According to r2SCAN, orthorhombic RbMgCoF<sub>6</sub> (Imma) has a formation energy of -3.0 eV per atom.

According to r2SCAN, cubic Fe<sub>2</sub>TaGa (Fm-3m) (no spin) has a formation energy of -0.1 eV per atom.

According to r2SCAN, orthorhombic TiTa<sub>2</sub>CAs (Cmcm) has a formation energy of -0.8 eV per atom.

According to r2SCAN, tetragonal NiP<sub>2</sub> (I4/mmm) has a formation energy of -0.2 eV per atom. In experiments on NiP2 (C2/c), the formation enthalpy is -129 kJ/mol (powder, thermochemical tables).

At the PBE level, orthorhombic CeMg<sub>2</sub>Cd<sub>3</sub>Zn (Fmm2) shows a formation energy of -0.2 eV per atom.

At the HSE06 level, tetragonal LiV<sub>3</sub>O<sub>4</sub> (I4/mmm) shows a formation energy of -2.5 eV per atom.

At the r2SCAN level, tetragonal LiCrTe<sub>2</sub> (I4<sub>1</sub>/amd) shows a formation energy of -0.6 eV per atom.

At the r2SCAN+D4 level, NH4IO3 (R3) shows a formation energy of -0.5 eV per atom. In the lab, NH4IO3 (Pna21) shows a formation enthalpy of -92.2 kcal/mol (298 K).